DFT results

α-TeO2 (P41212) by WC -> computed band gap 2.90 eV; vs experimental value: band gap 3.58 eV (powder, 295 K, diffuse reflectance)
Mo$_{2}$S$_{2}$SeTe (P3m1, no. 156), -0.5% (0001) biaxial strain by PBE0 -> computed band gap 1.52 eV
O$_{10}$SbTa$_{3}$ (Amm2, no. 38) by LDA -> computed band gap 2.86 eV
Al$_{2}$AsP (R3m, no. 160), -3.6% (11-20) biaxial strain by PBEsol -> computed band gap 0.66 eV